Calculated properties

1. C4H6N4O4 in R-3, under 6 GPa pressure: HSE06+D3(BJ) cell volume per atom 8 Å^3/atom [measured: C4H6N4O4 (R-3) at ambient pressure: volume 9.41 Å³/atom (293 K, diffraction)]
2. NbCo3Si2 in P4/mmm, cell parameters taken from NbCo3Ge2: MS2 DOS near EF (about ±0.2 eV) 0.499 states/eV per atom, spin polarization around the Fermi energy 32.79 %, highest spin magnetic moment among all atomic sites 0.690 μ_B
3. IrCoSi4 in R-3m: MACE-MPA-0 (machine-learned potential) Hill-averaged shear modulus GH 39.69 GPa, Hill-averaged Young's modulus 110.8 GPa, elastic stiffness c11 225.9 GPa, elastic stiffness c12 141.7 GPa, elastic stiffness c13 149.6 GPa, elastic stiffness c33 271.4 GPa
4. MnPd2PtNi4 in P4/mmm: SevenNet-l3i5 (machine-learned potential) cell volume per atom 13 Å^3/atom
5. Mn5Au in P-62m: PBEsol formation enthalpy 0.1 eV atom⁻¹
6. CsCrS2O8 in P-3: PBEsol (remark: doubtful) harmonic average of the effective mass of holes over crystal directions 7.557 m0
7. 3C-SiC, (111) in-plane biaxial strain of +2%: AM05 lowest ω_opt(Γ) (< 0 if imaginary) 748.2 1/cm, mean electronic dielectric constant ε∞ 7.154, zero-frequency electronic refractive index (directional average) 2.675, birefringence n∥ − n⊥ relative to the optic axis -0.035 [measured: unstrained SiC (F-43m): electronic permittivity 6.52; unstrained SiC (cubic, F-43m): refractive index 2.6525 (at 589 nm, 300 K, high purity, defect free); unstrained SiC (α (4H or 6H)): size of the birefringence 0.043 (single crystal, at 589 nm)]
8. C6H8N2O2 in P21/c, under 6 GPa pressure: r2SCAN+D3(BJ) lowest ω_opt(Γ) (< 0 if imaginary) 82.11 1/cm
9. Sr4In3AuN4 in I4mm: MACE-MPA-0 (machine-learned potential) cell volume per atom 21 Å^3/atom
10. Y3CoGaS7 in P63, opposite spins on successive (0001) layers: HSE06 computed bandgap energy 1.6 eV
11. monoclinic Cu2SiS3 in Cc, (001) in-plane biaxial strain of -1.5%: r2SCAN cell volume per atom 17 Å^3/atom
12. TaPt3Se8 in C2/m, at 4 GPa: r2SCAN+rVV10 DOS near EF (about ±0.4 eV) 0.305 states/eV per atom
13. CaSiH6 in R-3: M08-SO computed bandgap energy 5.2 eV
14. Sr2AgO2I in R-3m: GW (G₀W₀@r2SCAN) computed bandgap energy 4.3 eV
15. CsScZnF6 in P312: r2SCAN cell volume per atom 19 Å^3/atom
16. WZnAl2 in I4/mmm: MS-PBEl DOS near EF (about ±0.2 eV) 0.078 states/eV per atom